Computed values

(10-11)-oriented Au<sub>4</sub>Cu surface in R-3m, t<sub>film</sub> = 10.1 Å by PBEsol -> work function 5.11 eV
WSeTe in P6<sub>3</sub>mc by PBE+D3(BJ) -> formation energy -0.29 eV/atom
(0 0 1)-oriented rock-salt lead selenide surface, t<sub>film</sub> = 15.4 Å by PBEsol -> computed band gap 0.58 eV; vs lab value: bulk PbSe (cubic, Fm-3m): band gap = 0.27 eV (300 K)
BN in Fmm2, sheet, 3 layers by r2SCAN+rVV10 -> computed smallest direct gap 4.782 eV; vs lab value: BN (hexagonal layered, P63/mmc): smallest direct gap = 6.36 eV (film, 300 K, photocurrent excitation spectroscopy)
Hf<sub>2</sub>CN in P-3m1 by RPBE -> density of states within about 0.4 eV of the Fermi level 0.291 states/eV per atom
NaLiGa2Te4 in I-4 by PET-MAD-S 1.6 (machine-learned potential) -> volume 32.2 Å³/atom
norsethite BaMgC<sub>2</sub>O<sub>6</sub> in R-3m by PET-MAD-S 1.6+D3(BJ) (machine-learned potential) -> volume 12.0 Å³/atom; vs lab value: volume = 12.21 Å³/atom (diffraction)
(11-20)-oriented ordered Sc<sub>0.5</sub>Al<sub>0.5</sub>N surface in P3m1, t<sub>film</sub> = 8.3 Å by PBEsol -> ionization energy 4.35 eV